Calculated properties

FMgO4Ru (space group C2/m, #12) was studied in hybrid DFT (HSE06), where its volume equals 15.6 A^3/atom.
Within DFT (LDA), RhV (space group P2/m, #10) (biaxial ε_∥ = +1%, (001) plane) is found to have a volume of 13.1 A^3/atom. Experimentally, unstrained RhV (P4/mmm) has a volume of 13.58 Å³/atom (diffraction).
CaMgTl2I6 (space group Pm) was studied in rVV10, where its volume equals 39.4 A^3/atom.
Within hybrid DFT (HSE06), As2Ni2Sr (space group I4/mmm, #139) (biaxial ε_∥ = +3%, (100) plane) is found to have a volume of 18.3 A^3/atom.
CdSe6Zn5 (space group P31m, #157) was studied in DFT (PBEsol), where its volume equals 23.2 A^3/atom.
Cd4MgSe5 (space group R3m, #160) (biaxial ε_∥ = +2.4%, (0001) plane) was studied in hybrid DFT (HSE06), where its volume equals 29.3 A^3/atom.
Sn4SSe2Te (space group Cmmm) was studied in DFT (r2SCAN), where its volume equals 27.6 A^3/atom.
Within vdW-DF2, antimony sulfide bromide (SbSBr) (space group C2/m, #12) (pressure: 8 GPa) is found to have a volume of 24.8 A^3/atom. Experiment gives SbSBr (Pnma) at ambient pressure a volume of 26.18 Å³/atom (diffraction).
Li3Te4V (space group P-43m, #215) was studied in DFT (r2SCAN) (remark: doubtful: two programs disagree under PBEsol), where its volume equals 35.6 A^3/atom.
Within SevenNet-0+D3(BJ) (machine-learned potential), SSeZr (space group Cm, #8) is found to have a volume of 23.3 A^3/atom.
Within rVV10, GaBrI2 (space group Cm) is found to have a volume of 37.2 A^3/atom.
KS2Y (space group R-3m, #166) was studied in PET-OMAD-S (machine-learned potential), where its volume equals 25.0 A^3/atom. Experimentally, KS2Y (R-3m) has a volume of 25.54 Å³/atom (293 K, diffraction).
AlGa7S8 (space group P3m1, #156) was studied in HSE06+D3(BJ), where its volume equals 20.8 A^3/atom.
stannite-type Cu2HgSiTe4 (uniaxial strain ∥ [100]: -0.8%) was studied in PET-OMat-S (machine-learned potential), where its volume equals 28.7 A^3/atom.
AsCdPSn (space group I212121, #24) was studied in hybrid DFT (HSE06), where its volume equals 26.9 A^3/atom.
Within DFT (PBEsol), RbNiBiF6 (space group P3) is found to have a volume of 17.8 A^3/atom.
Within PET-OMAD-S (machine-learned potential), Cd2Hg2Se5Zn (space group Cm, #8) is found to have a volume of 27.1 A^3/atom.
copper chromium diselenide (CuCrSe2) (space group R3m, #160) (pressure: 5 GPa) was studied in HSE12, where its volume equals 18.3 A^3/atom. Experiment gives CuCrSe2 (R3m) at ambient pressure a volume of 18.89 Å³/atom (diffraction).
Within BEEF-vdW, As4MgNa2Rb2Zn3 (space group Fmm2, #42) (pressure: 1.5 GPa) is found to have a volume of 24.9 A^3/atom.
Within LDA+U, CrF6Zn (space group R-3, #148) (remark: doubtful: it relaxed to a cell whose proportions differ from the given one's by over 8%) is found to have a volume of 10.6 A^3/atom.
Ga5AlP4As2 (space group P3m1) was studied in DFT (LDA), where its volume equals 20.8 A^3/atom.
Within optPBE-vdW, SnTaTi2 (space group Cmcm, #63) is found to have a volume of 18.2 A^3/atom.
Within hybrid DFT (HSE06), MnOsAl (space group P4/nmm) (-2% uniaxial strain along [100]) is found to have a volume of 12.3 A^3/atom.
ZnGe2 (space group Fm-3m) was studied in mBEEF, where its volume equals 19.0 A^3/atom.